First-principles data

When Hf2WSn3 (R-3m, No. 166) is calculated with PBEsol, the volume is 20.6 Å³ per atom.
When V3Cu4 (P6/mmm, No. 191) is calculated with HSE06, the volume is 12.7 Å³ per atom.
We ran r2SCAN on Lu3InGaN5 (Imm2) and found that its volume is 12.5 Å³ per atom.
We ran r2SCAN on γ-CsPbI3 (Pnma, No. 62) (-1.6% uniaxial strain along [100]) and found that its volume is 46.4 Å³ per atom. Experimentally, unstrained CsPbI3 (Pnma) has a volume of 44.51 Å³/atom (295 K, diffraction).
We ran optB86b-vdW on NiCu2In (P4/mmm, No. 123) and found that its volume is 13.5 Å³ per atom.
When Mg8Cu2AlZn (P422) (+0.5% uniaxial strain along [001]) is calculated with HSE06, the volume is 19.4 Å³ per atom.
When GaAl2AsSb2 (P3m1) is calculated with PET-OMat-S (machine-learned potential), the volume is 28.0 Å³ per atom.
We ran HSE06 on Hf2Co (P-3m1, No. 164) (remark: doubtful) and found that its volume is 17.8 Å³ per atom.
When GaBr2I (C2/m, No. 12) (at 2 GPa) is calculated with rVV10, the volume is 32.5 Å³ per atom.
When Sc3In3Ga2N8 (P2/m, No. 10) (+1.2% biaxial strain in the (010) plane) is calculated with r2SCAN, the volume is 11.6 Å³ per atom.
When WNi2 (Immm, No. 71) is calculated with GAM, the volume is 12.3 Å³ per atom.
We ran HSE06 on ZrPt7 (Fm-3m, No. 225) and found that its volume is 15.7 Å³ per atom.